Calculated properties

tetragonal Sc4GaS3 (I4/mmm) | DFT (r2SCAN) | ΔHf: -1.8 eV/atom
tetragonal CuIn5S8 (P-42m) | DFT (r2SCAN) | theoretical VBM–CBM gap: 0.7 eV; vs expt.: CuIn5S8 (alloy, Fd-3m): band gap = 1.28 eV (300 K, photoresponse edge of a surface barrier)
cubic HfZrMo2 (Fm-3m) | DFT (r2SCAN) | magnetization M: 0.2 μ_B/atom
orthorhombic perovskite lanthanum orthochromite | r2SCAN+U | theoretical density: 6.73 g/cm3 | energy above the lowest-energy combination of other phases: -127 meV atom⁻¹; vs expt.: density = 6.65 g/cm³ (theoretical full density)